DFT results

Ni2Co3Th in P6/mmm, No. 191 / r²SCAN / volume: 14.0 Å³ per atom
Be3Li2K2F10 in Fdd2, No. 43 / r2SCAN+rVV10 / volume: 12.4 Å³ per atom
KUO5B in P1, No. 1, non-spin-polarized / r2SCAN+rVV10 / volume: 15.2 Å³ per atom
KRb4F5 in I4/m, No. 87 / r²SCAN / volume: 21.7 Å³ per atom
Be6Rh4La in P-6m2, No. 187 / r²SCAN / volume: 12.8 Å³ per atom
Ga5Au6Ca3 in Immm, No. 71 / r²SCAN / volume: 19.6 Å³ per atom
SrUON2 in P4/mmm / r²SCAN / volume: 15.6 Å³ per atom
SnZrTe in P4/nmm, No. 129 / rev-vdW-DF2 / volume: 24.3 Å³ per atom
KOCN in R3m / LDA / volume: 17.9 Å³ per atom
NpB2C in R-3m / r²SCAN / volume: 11.4 Å³ per atom
PtPdP4 in P2/m, No. 10 / r2SCAN+rVV10 / volume: 16.0 Å³ per atom
Zn2La in Imma, No. 74 / r²SCAN / volume: 22.1 Å³ per atom [measured: volume = 23.00 Å³/atom (diffraction)]
Hg4YRb in P6/mmm, No. 191 / r²SCAN / volume: 29.9 Å³ per atom
CaCl2 in I-42d, No. 122 / HSE06 / volume: 38.2 Å³ per atom [measured: CaCl2 (Pnnm): volume = 28.09 Å³/atom (diffraction)]
SeO2 in Ama2, No. 40 / r2SCAN+D4 / volume: 14.1 Å³ per atom [measured: SeO2 (P42/mbc): volume = 14.75 Å³/atom (286 K, diffraction)]
Fe2Ta in I4/mmm, No. 139 / r²SCAN / volume: 13.6 Å³ per atom
BeNi4La in P-6m2, No. 187 / GGA-PBEsol / volume: 13.3 Å³ per atom
WTa2CN2 in P3m1, No. 156 / r²SCAN / volume: 10.7 Å³ per atom
HgZrSc in I4mm, No. 107 / GGA-PBE / volume: 22.5 Å³ per atom
Bi2BaNa4 in R3m, No. 160 / r2SCAN+rVV10 / volume: 33.5 Å³ per atom
Ca2AlSi3 in Fmmm / r²SCAN / volume: 21.2 Å³ per atom
MgK2H4 in I4/mmm, No. 139 / HSE06+D3 / volume: 14.5 Å³ per atom [measured: volume = 15.82 Å³/atom (diffraction)]
LaSrTe2 in P4/nmm, No. 129 / GGA-PBE / volume: 35.7 Å³ per atom
ThCePbO6 in Imm2, No. 44 / r2SCAN+rVV10 / volume: 13.6 Å³ per atom